## In3AlP4 (space group P-4m2), neutral O interstitial, 32-atom cell
HSE06@PBE results
calculated widest gap near the Fermi level: 1.862 eV
calculated gap between filled and empty levels: 1.862 eV
experiment: In3AlP4 (alloy, P63mc): band gap 2.05 eV (nanostructure, 300 K, cathodoluminescence)

## orthorhombic HfTaNbC3 (space group Imm2, #44), (010) surface, 9.0 Å thick film
DFT-PBE results
remark: doubtful: it includes the strain energy of another functional's geometry
surface energy: 1.58 J/m2

## MoAlB MAB phase (space group Cmcm), (001) surface, 6.2 Å film
DFT-PBE results
work function: 4.41 eV

## rhombohedral ZnCd3TeSe3 (space group R3m, #160)
WC results
remark: doubtful: it includes the strain energy of another functional's geometry
energy of mixing from ZnCd3Te4 and ZnCd3Se4 in the P-43m structure: 11.58 meV/atom

## zinc-blende AlP (space group F-43m), Zn substituting for Al, 1 in 16
DFT (LDA) results
remark: doubtful: it includes the strain energy of another functional's geometry
substitution energy: 1.64 eV

## Co, (111) thin film, t ≈ 8 Å, outermost Co atoms replaced with Fe
DFT-PBEsol results
density of states within about 0.2 eV of the Fermi level: 1.223 states/eV per atom
spin polarisation near the Fermi level: -54.10 %
largest spin moment on one atom: 2.418 μB

## rhombohedral PbCdTe2 (space group R3m, #160), two-dimensional crystal, 2L
PBE+D3(BJ) results
cleavage energy: 0.35 J/m2

## NbS2, neutral v_S defect in a sheet, S-rich environment, 36 atoms per supercell
optB88-vdW results
remark: doubtful: it includes the strain energy of another functional's geometry
defect formation energy: 2.23 eV

## 1T-TiSe2, Ta_Ti defect, 1-in-9 doping, with -3.6% equibiaxial strain parallel to (0001)
optB88-vdW results
density of states within about 0.4 eV of the Fermi level: 0.373 states/eV per atom

## rhombohedral Be3CdS2Te2 (space group R3m, #160), (11-20) surface, 3.9 Å thick film
DFT-PBE results
ionization energy: 5.94 eV

## tetragonal VNbO4 (space group I4_1md, #109), (110) surface, 9.4 Å thick film
DFT-PBEsol results
mean distance to the nearest neighbour: 1.896 Å
distance between the film's outermost nuclei: 9.080 Å
shortest distance between two atoms: 1.821 Å

## rhombohedral RbLaS2 (space group R-3m, #166), As_S defect, sublattice concentration 1/14
DFT-PBEsol results
calculated widest gap near the Fermi level: 1.691 eV
calculated gap between filled and empty levels: 0.000 eV
experiment: RbLaS2 (R-3m): band gap 3.84 eV (doped, band edge in photoluminescence excitation)

## BiSbSeS2, two-dimensional crystal
DFT-PBE results
ionization energy: 5.78 eV

## Ga5N2P2As (space group R3m)
TPSS results
density of states within about 0.4 eV of the Fermi level: 0.068 states/eV per atom

## trigonal HfSTe (space group P3m1, #156), two-dimensional crystal, 2L
rev-vdW-DF2 results
remark: doubtful
work function: 4.23 eV

## monoclinic ordered Ga0.6Al0.4As (space group Cm, #8), Hg_Ga defect (site 2 of 2), sublattice concentration 1/9
MACE-MPA-0 (machine-learned potential) results
substitution energy: 1.36 eV

## orthorhombic WMoSe2Te2 (space group Pmn2_1, #31)
PBE+D3(BJ) results
shear modulus (Hill average): 30.12 GPa
Young's modulus (Hill average): 74.83 GPa
Poisson's ratio (Hill average): 0.242

## monoclinic GeSSe (space group P2/m, #10), two-dimensional crystal, 2L
PBE+D3(BJ) results
work function: 5.69 eV

## 3R-MoSe2 (space group R3m, #160), two-dimensional crystal, 3L
HSE06@PBE results
calculated smallest direct gap: 2.025 eV
experiment: bulk MoSe2 (P63/mmc): smallest direct gap 1.42 eV (bulk)

## orthorhombic TiGeSi (space group F222, #22), As_Si defect, sublattice concentration 1/12
DFT-r2SCAN results
lattice constant a: 4.911 Å
lattice constant b: 8.449 Å
lattice constant c: 8.654 Å
mean distance from the doped site to its 10 nearest neighbours: 2.759 Å
change in volume per atom: 0.509 %

## tetragonal YCuAsP (space group P4/nmm, #129), (100) surface, 7.6 Å thick film
DFT-PBEsol results
work function: 4.08 eV

## In4BrCl3 (space group Cm)
DFT-r2SCAN results
energy of formation: -0.94 eV/atom

## Ni2Cu5 (space group C2/m), (100) surface, 8.2 Å film
DFT (LDA) results
work function: 4.92 eV

## orthorhombic ordered Hf0.2Ti0.8N (space group Immm, #71), (001) surface, 7.6 Å thick film
DFT-PBE results
work function: 3.06 eV